Within PBE, NbI5 (P-1) is found to have a lattice constant a of 7.638 Å, a lattice constant b of 8.145 Å, a lattice constant c of 10.781 Å, a cell angle α of 109.57 degrees, a cell angle β of 91.14 degrees and a cell angle γ of 115.73 degrees. In experiments on it, a = 7.591, b = 10.322, c = 6.977 Å (X-ray diffraction, on the paper's own axes). LuAu2 (I4/mmm) was studied in B3LYP, where its energy of formation equals -0.95 eV per atom. Within LDA, aragonite-type PbCO₃ is found to have a volume of 12.7 Å³ per atom. Experimentally, it has a volume of 13.50 Å³/atom (diffraction). BaTiSi₃O₉ (P6̄c2, #188) was studied in optB88-vdW, where its energy of formation equals -3.15 eV per atom. Within revPBE+D3, BiVO₂(SeO₃)₂ (P2₁/c, #14) is found to have a volume of 13.9 Å³ per atom. Experimentally, it has a volume of 13.71 Å³/atom (293 K, diffraction). Within rVV10, monoclinic Cu2GeS3 (Cc) is found to have a bulk modulus of 71 GPa. Within SCAN, Bi2Hg3S2Cl8 (C2/m) is found to have an energy of formation of -0.82 eV per atom. D024 TiNi₃ was studied in revPBE+D3, where its volume equals 11.1 Å³ per atom. As measured, TiNi3 (P63/mmc) has a volume of 11.67 Å³/atom (diffraction).